Calculated properties

crystal & space group & case & theory & remark & result & measured \\
\hline
CdZn$_{3}$S$_{4}$ & Amm2 & - & r²SCAN & without LO-TO splitting & top zone-centre optical mode 350 1/cm & - \\
ZrN & R3m & - & PBEsol & - & ab-plane electron-phonon resistivity at 300 K 29.55 micro-ohm cm; 300 K lattice-scattering resistivity along c 54.78 micro-ohm cm; electron-phonon interaction constant lambda 0.207; mean free path of electrons at 300 K 12.72 nm & ZrN (Fm-3m): electron–phonon coupling constant = 0.67; ZrN (NaCl type, Fm-3m): resistivity = 13.6 μΩ cm (298 K); ZrN (fcc, Fm-3m): resistivity = 21 μΩ cm \\
NbRhGe & F$\bar{4}$3m & - & rSCAN & - & calculated band gap 0.8 eV & - \\
Mg$_{3}$N$_{2}$ & R$\bar{3}$c & at 16 GPa & mTASK & - & calculated band gap 3.4 eV & Mg3N2 (Ia-3) at ambient pressure: band gap = 2.8 eV \\
Mg$_{3}$Ca & Pm$\bar{3}$m & on the lattice of Mg3Y & WC & doubtful & mean carrier speed at the Fermi energy 7.051 10⁵ m/s & - \\
Hf$_{2}$Ti$_{4}$C$_{3}$N & C2 & - & r²SCAN+SOC & - & average volume per atom 13 Å³ per atom & - \\
Ag$_{4}$BC & P4/mmm & - & r²SCAN & - & lowest optical-branch frequency at the BZ center (negative for an imaginary mode) -31.83 1/cm & - \\
InGaPSb & R3m & +3.6% uniaxial strain along [0001] & PET-OMat-S (machine-learned potential) & - & lowest optical-branch frequency at the BZ center (negative for an imaginary mode) 33.93 1/cm & - \\
LaPtI & P-3m1 & +2.25% biaxial strain in the (0001) plane & MACE-MPA-0+D3(BJ) (machine-learned potential) & - & average volume per atom 33 Å³ per atom & - \\
CaZn5O6 & P31m & - & PBEsol & doubtful & static k value 10 & - \\
stannite-type Cu$_{2}$HgSiTe$_{4}$ & - & - & r²SCAN & - & G$_{H}$ 24.19 GPa; aggregate Young's modulus Y (VRH) 63.09 GPa; second-order elastic constant C$_{11}$ 74.77 GPa; second-order elastic constant C$_{12}$ 42.54 GPa; second-order elastic constant C$_{13}$ 44.37 GPa & - \\
CdZnSSe & Pmm2 & +1.2% biaxial strain in the (001) plane & r²SCAN & - & strain energy per atom 1.298 meV per atom; average of the two in-plane principal stresses (tension taken as positive) 0.781 GPa & - \\
LiSr$_{2}$NSe & P4/mmm & - & LMBJ & - & electron effective mass m* 0.43 m0 & - \\
V2MoCr & Fm-3m & - & PBEsol & - & average volume per atom 13 Å³ per atom & - \\
BAlPSb & R3m & - & r²SCAN & - & formation energy from the elements -0.2 eV/atom & - \\
Cd$_{4}$ZnSTe$_{4}$ & R3m & -1.5% biaxial strain in the (11-20) plane & SCAN & - & calculated min. direct gap 0.606 eV & - \\